{"formula": "orthorhombic ordered Zr0.5Ti0.5O2", "sg": "Pmmm, orthorhombic", "case": "+1.2% strain applied along the [010] axis", "xc": "PBE0", "calculated lowest direct bandgap [eV]": 4.174, "experiment": "unstrained Zr0.5Ti0.5O2 (alloy, Pbcn): band gap = 3.65 eV (diffuse reflectance at room temperature)"}
{"formula": "monoclinic Cd2Zn4S2TeSe3", "sg": "Cm, monoclinic", "case": "+2% strain applied along the [001] axis", "xc": "r2SCANh", "calculated lowest direct bandgap [eV]": 1.712}
{"formula": "cubic ZrNbMnFe", "sg": "F-43m, cubic", "xc": "LDA", "D(E) averaged from about 0.2 eV below to about 0.2 eV above EF [states/eV per atom]": 0.542, "⟨vF⟩ [10⁵ m/s]": 2.481}
{"formula": "orthorhombic MnFe", "sg": "Cmmm, orthorhombic", "case": "(010) in-plane biaxial strain of +1.2%", "xc": "PBEsol", "remark": "doubtful", "volume [Å³ per atom]": 10.5}
{"formula": "Sc2Mn4SiGeC2", "sg": "Amm2", "case": "+4.5% shear strain between [100] and [001]", "xc": "LDA", "D(E) averaged from about 0.2 eV below to about 0.2 eV above EF [states/eV per atom]": 0.559, "DOS spin polarization near EF [%]": 0.35, "maximum site-projected spin moment [μ_B]": 1.710}
{"formula": "tetragonal C4H12I2CuN20", "sg": "P4nc, tetragonal", "xc": "PBEsol+D3(BJ)", "total magnetic moment per atom [Bohr magnetons per atom]": 0.03}
{"formula": "ScAl3N4", "sg": "R3m", "case": "-2.25% biaxial strain in the (11-20) plane", "xc": "DD-r2SCANH", "calculated band gap Eg [eV]": 4.82}
{"formula": "hexagonal Kr (krypton)", "sg": "P6_3/mmc, hexagonal", "case": "P = 2 GPa", "xc": "CHGNet 0.3.0+D3(BJ) (machine-learned potential)", "volume [Å³ per atom]": 30.9}